Computed values

Compound, Symmetry, Case, measured, Method, Remark, Result
Cs2Se, Fdd2, -, -, r2SCAN, -, volume 48.2 Å³/atom
Co3Ga4Mn, P4/mmm, +3% uniaxial strain along [001], -, r2SCAN, -, lowest optical phonon at the zone centre (negative if imaginary) 85.95 cm⁻¹
Al2Co4Nb3Ni2Ti, Cm, -, -, LDA, doubtful: it includes the strain energy of another functional's geometry, formation energy -0.33 eV/atom
MgS3Y2, P-3m1, -, -, PBEsol, -, phonon-limited resistivity at 300 K 39.5 μΩ cm
Al2H3Rb3Sb3Sc, R3, -, -, r2SCAN, -, highest zone-centre vibration of the computed cell 1620 cm⁻¹; energy of mixing from RbScSbH and RbAlSbH in the P3m1 structure 17.25 meV/atom
HfGe2, Cmcm, -, volume 18.03 Å³/atom (diffraction), r2SCAN, -, volume 17.8 Å³/atom
Ba5Ca, P4/mmm, -, -, r2SCAN, -, volume 61.5 Å³/atom
NaCl-type BaO, -, -1.2% biaxial strain in the (001) plane, "unstrained BaO (cubic, Fm-3m): refractive index 1.9841 (single crystal, at 589 nm, 298 K)", HSE06+BSE, -, refractive index at 589 nm with excitons 2.165
MgZn4O5, I4/mmm, -0.75% biaxial strain in the (100) plane, -, rigid-ion Morse (force field), -, "energy relative to the unstrained cell 1.231 meV/atom; mean in-plane stress, positive in tension -2.908 GPa"
Ba2BiO6Os, R-3, at 1.5 GPa, -, PBEsol, not the ground state, net magnetic moment 0.30 μB/atom
B2O4Zn, C2/c, -, -, PBEsol, without LO-TO splitting, highest zone-center phonon frequency 1121 cm-1
Br6Cu2Sn, R-3, at 2 GPa, -, rVV10, -, volume 25.8 Å³/atom
YSeO3F, P21/m, -1.5% uniaxial strain along [100], -, r2SCAN, -, lowest optical phonon at the zone centre (negative if imaginary) 49.42 cm⁻¹; mean electronic relative permittivity 2.822; long-wavelength refractive index (mean over directions) 1.680
Li3NbSe3Te, R3m, -, -, WC, doubtful, hole mass (harmonic mean over directions) 1.498 m_e
CdGa2O4, Fd-3m, on the lattice of ZnGa2O4, -, PBEsol, -, lowest optical phonon at the zone centre (negative if imaginary) 126.6 cm⁻¹
Ag2AlBS4, I-4, -, -, PBEsol0, -, theoretical smallest direct gap 3.990 eV
ordered Al1.5In0.5S3, R3, -, -, r2SCAN, -, lowest optical phonon at the zone centre (negative if imaginary) 104.7 cm⁻¹; mean electronic relative permittivity 6.827; long-wavelength refractive index (mean over directions) 2.613; birefringence (extraordinary less ordinary index) 0.013
delafossite YCuO2, R-3m, -2% biaxial strain in the (11-20) plane, unstrained YCuO2 (phase not stated): optical gap 3.5 eV, DD-RSH-CAM+SOC, -, theoretical band gap 4.73 eV
L12 NbRh3, -, -, -, HSEsol, -, density of states within about 0.4 eV of the Fermi level 0.385 states/eV per atom
NiPZr, P63/mmc, -, -, LDA, -, density of states within about 0.2 eV of the Fermi level 0.567 states/eV per atom
BrCl3Fr6H2, Cm, -3% biaxial strain in the (100) plane, -, PET-MAD-S 1.6 (machine-learned potential), -, volume 39.2 Å³/atom
AlAsGa3Sb3, Pmm2, -, -, PBEsol, -, volume 27.1 Å³/atom
Al2MgSe4, I-42m, -1.5% biaxial strain in the (001) plane, -, r2SCAN+D3(BJ), -, volume 24.4 Å³/atom
AuCa2Ni2, Immm, on the lattice of Ca2RhNi2, -, r2SCAN, -, mean distance to the nearest neighbour 2.589 Å; mean distance from the Au site to its 4 nearest neighbours 2.507 Å
KO2Sc, P63/mmc, -, -, r2SCAN, -, lowest optical phonon at the zone centre (negative if imaginary) 76.83 cm⁻¹; mean electronic relative permittivity 3.611; long-wavelength refractive index (mean over directions) 1.900; birefringence (extraordinary less ordinary index) -0.163
In2NbO8Ta, P2, -1.5% biaxial strain in the (010) plane, -, HSE06, -, theoretical smallest direct gap 5.227 eV
wolframite-type NiMoO4, P2/c, -, -, MACE-MPA-0 (machine-learned potential), not the ground state, lowest optical phonon at the zone centre (negative if imaginary) 96.18 cm⁻¹
CaHP, Pnma, -, -, r2SCAN, -, volume 17.8 Å³/atom
AlBiO2S, P4mm, -, -, r2SCAN+D3(BJ), -, hole mass (harmonic mean over directions) 0.559 m_e
HfMo3, P4/mmm, -, -, PBEsol, -, "resistivity times mean free path, ρλ (mean over directions) 6.652 10⁻¹⁶ Ω m²; resistivity times mean free path, ρλ (in the basal plane) 6.609 10⁻¹⁶ Ω m²; resistivity times mean free path, ρλ (along c) 6.740 10⁻¹⁶ Ω m²; Poisson's ratio (Hill average) 0.334; longitudinal speed of sound in a polycrystal 5.333 km/s; transverse speed of sound in a polycrystal 2.661 km/s"
PtTa, P4/nmm, -, -, HSE06, -, density of states within about 0.2 eV of the Fermi level 0.322 states/eV per atom; mean Fermi velocity 7.435 10⁵ m/s
BiO12Y6, R-3, -, -, PBEsol, without LO-TO splitting, highest zone-center phonon frequency 613 cm-1